Computed values

ErBa2PO6 [#225] by DFT (r2SCAN) => maximum local spin moment 2.840 μB
orthorhombic CuGeO3, +1% biaxial strain in the (001) plane, other dimensions held by HSE06+D3(BJ) (remark: not the ground state; without LO-TO splitting) => maximum zone-center phonon frequency (no LO-TO splitting) 898 1/cm; vs expt.: unstrained CuGeO3 (Pmma): highest zone-centre phonon = 879 cm⁻¹ (Raman scattering)
ordered Mg0.5Zn0.5O [#65], +1.5% biaxial strain in the (001) plane, other dimensions held by DFT (r2SCAN) => E_strain 4.068 meV per atom, average in-plane normal stress (+ tensile, − compressive) 3.599 GPa
SnCuNi2 [#194] by DFT (r2SCAN) => E_f 0.0 eV per atom
SnGeTiO6 [#149] by DFT-PBEsol => θD from elastic constants 639.8 K
Mg4Hg2SeTe5 [#156] by DFT (r2SCAN) => calculated energy band gap 0.3 eV
Cu3PtRh2 [#6] by DFT (LDA) => N(E) within ~0.4 eV of EF 1.122 states/eV per atom
BiLiKCs [#160] by PET-OMat-S (machine-learned potential) => isotropic shear modulus μ (Hill approximation) 4.65 GPa, Hill Young's modulus EH 11.37 GPa, second-order elastic constant C11 22.94 GPa, second-order elastic constant C12 4.98 GPa, second-order elastic constant C13 2.95 GPa, second-order elastic constant C33 6.19 GPa
Cd2InTlF4Cl2 [#107], at 2 GPa by G0W0+BSE => refractive index at 589 nm including excitonic effects 1.903
TaGa2AsO8 [#65] by DFT (r2SCAN) => E_f -2.1 eV per atom
ordered Hg0.5Zn0.5Se0.5Te0.5 [#160] by DFT (LDA) (remark: doubtful: it includes the strain energy of another functional's geometry) => E_f -0.3 eV per atom
AuPd4 [#71], +1.5% biaxial strain in the (010) plane, other dimensions held by hybrid DFT (HSE06) => calculated energy band gap 0.0 eV